Calculated properties

Crystal & Space group & System & Theory & Remark & Result & experimental value \\
\hline
tetragonal Sn$_{3}$Sb$_{2}$As & I4/mmm, No. 139 & - & HSE06 & - & DOS near E$_{F}$ (about ±0.4 eV) 0.386 states/eV per atom & - \\
tetragonal Hf$_{2}$VC$_{3}$(001) slab & I4/mmm, No. 139 & t$_{film}$ = 13.3 Å & HSE12s & - & DOS near E$_{F}$ (about ±0.2 eV) 0.207 states/eV per atom & - \\
trigonal Hg$_{3}$Zn$_{5}$S$_{6}$Se$_{2}$ & P3m1, No. 156 & Au$_\text{Hg}$ (site 3 of 3), site fraction 1/9 & r²SCAN+SOC & doubtful: it includes the strain energy of another functional's geometry & substitutional energy 0.81 eV & - \\
orthorhombic Pd$_{5}$Au$_{2}$Cu & Pbam, No. 55 & Li$_\text{Pd}$ (site 3 of 3), site fraction 1/20 & r2SCAN & - & substitutional energy -1.06 eV & - \\
cubic MgZrPtAg(110) slab & F$\bar{4}$3m, No. 216 & t$_{film}$ = 7.0 Å & r2SCAN & - & average nearest-neighbor distance 2.742 Å; film thickness measured between the outermost atomic centers 5.026 Å; shortest interatomic distance 2.614 Å & - \\
orthorhombic Nb$_{4}$NiPt$_{3}$ & Fmm2, No. 42 & - & r2SCAN & - & average distance d$_{avg}$ from Ni to the 12 nearest atoms 2.804 Å & - \\
hexagonal PdAuO$_{2}$ & P6$_{3}$/mmc, No. 194 & Au$_\text{Pd}^{×}$, pure-element reservoirs, 32-atom supercell & rVV10 & - & E$_{f}$ 1.53 eV & - \\
ScInAl & - & (11$\bar{2}$0)-oriented film, ~14 Å thick, outermost Al replaced by Cd & optB88-vdW & - & E$_{vac}$ − E$_{F}$ 4.50 eV & - \\
tetragonal Pt$_{2}$Pd$_{3}$Cu & P4/mmm, No. 123 & N$_\text{i}^{×}$, pure-element reservoirs, 54-atom supercell & r2SCAN & - & E$_{f}$ 1.70 eV & - \\
tetragonal NbAu$_{2}$ & I4/mmm, No. 139 & - & PBEsol+SOC & - & DOS near E$_{F}$ (about ±0.4 eV) 0.668 states/eV per atom & - \\
orthorhombic Ba$_{2}$Au$_{4}$AgZn$_{3}$ & C222, No. 21 & Sr$_\text{Ba}$, site fraction 1/6 & PBEsol & - & DOS near E$_{F}$ (about ±0.4 eV) 0.418 states/eV per atom & - \\
monoclinic RuOsTe$_{4}$ & P2/m, No. 10 & - & PET-OMAD-S (machine-learned potential) & without LO-TO splitting & highest phonon wavenumber at q = 0 (without LO–TO splitting) 227 1/cm & - \\
orthorhombic RbCuO$_{2}$(100) slab & Cmcm, No. 63 & t$_{film}$ = 7.3 Å & PBEsol & - & CBM depth below vacuum 3.46 eV & - \\
HfPdIn & P-62m & (10-10) surface, 19.7 Å film & HSE06 & - & DOS near E$_{F}$ (about ±0.2 eV) 0.372 states/eV per atom & - \\
orthorhombic Rb$_{2}$AgTaS$_{4}$(010) slab & Fddd, No. 70 & t$_{film}$ = 16.9 Å & LDA & - & CBM depth below vacuum 3.05 eV & - \\
hexagonal NiNbP$_{2}$ & P6$_{3}$/mmc, No. 194 & W$_\text{Nb}$, site fraction 1/8 & PBEsol & - & substitutional energy 1.00 eV & - \\
orthorhombic Fe$_{4}$Co$_{4}$Pt & Imm2, No. 44 & - & PET-OMat-S (machine-learned potential) & doubtful: the cell and its end members may not have kept one structure & energy relative to the composition-weighted average of Co$_{8}$Pt and Fe$_{8}$Pt in their I4/mmm forms 16.48 meV per atom & - \\
hexagonal TaMoC$_{2}$ & P$\bar{6}$, No. 174 & V$_\text{Ta}^{×}$ (site 2 of 3), pure-element reservoirs, 36-atom supercell & SCAN & doubtful: it includes the strain energy of another functional's geometry & E$_{f}$ 7.38 eV & - \\
AlBAs2 & P-4m2 & (100) surface, 9.1 Å film & HSE06 & - & CBM depth below vacuum 4.44 eV & - \\
tetragonal VMoRu & P4/nmm, No. 129 & - & MACE-MPA-0 (machine-learned potential) & - & frequency of the lowest Γ-point optical mode (negative values denote imaginary frequencies) 87.97 1/cm & - \\
TiV$_{2}$Se$_{6}$ & - & atomically thin sheet & LDA & - & DOS near E$_{F}$ (about ±0.4 eV) 0.550 states/eV per atom; spin polarisation of the electronic states near the Fermi level 9.03 %; largest local magnetic moment (spin contribution) 0.789 μB & - \\
rhombohedral HfTeH$_{2}$ & R3m, No. 160 & - & HSE06 & - & theoretical largest gap near E$_{F}$ 0.815 eV; theoretical occupied-unoccupied gap 0.815 eV & - \\
hexagonal RhCo$_{3}$ & P6$_{3}$/mmc, No. 194 & - & r2SCAN & - & compression modulus 231 GPa & - \\
tetragonal Sc$_{4}$Rh$_{5}$In(110) slab & P4/mmm, No. 123 & t$_{film}$ = 9.1 Å & HSE06 & doubtful: the k-mesh, or the interpolation on it, may be too coarse & E$_{vac}$ − E$_{F}$ 4.10 eV & - \\
Fe3Co2Pt & P-3m1 & - & r2SCAN & - & mean atomic volume 12.4 Å³ per atom & - \\
orthorhombic Pd$_{4}$Cu$_{5}$(010) slab & Immm, No. 71 & t$_{film}$ = 8.0 Å & PBEsol & - & E$_{vac}$ − E$_{F}$ 4.76 eV & - \\
stishovite (SiO$_{2}$) & - & Li$_\text{Si}$, site fraction 1/8 & LDA & doubtful: the moment doesn't fit the electron count, so bands are partly filled on this k-mesh & cell spin magnetic moment 1.74 μB; largest local magnetic moment (spin contribution) 0.155 μB & - \\
orthorhombic YTaN$_{2}$O & Pnma, No. 62 & - & r²SCAN+rVV10 & - & theoretical direct band gap 1.453 eV & YTaN2O (alloy, Pnma): band gap = 2.1 eV (diffuse reflectance) \\
orthorhombic NbW$_{2}$Mo$_{3}$(010) slab & Cmmm, No. 65 & t$_{film}$ = 9.5 Å & mBEEF & doubtful: it includes the strain energy of another functional's geometry & E$_{surf}$ 4.00 J/m² & - \\
monoclinic LiCa$_{2}$Y$_{3}$S$_{6}$ & C2/m, No. 12 & - & r2SCAN & - & formation energy per atom -2.31 eV atom⁻¹ & - \\
rhombohedral CaPdCuZn(11$\bar{2}$0) slab & R3m, No. 160 & t$_{film}$ = 4.3 Å & r2SCAN & - & DOS near E$_{F}$ (about ±0.2 eV) 0.385 states/eV per atom & - \\
rhombohedral La$_{3}$MoO$_{6}$ & R$\bar{3}$, No. 148 & H$_\text{i}^{×}$, pure-element reservoirs, 40-atom supercell & HSE06 & not the ground state; doubtful: two programs disagree under PBEsol & E$_{f}$ 0.46 eV & - \\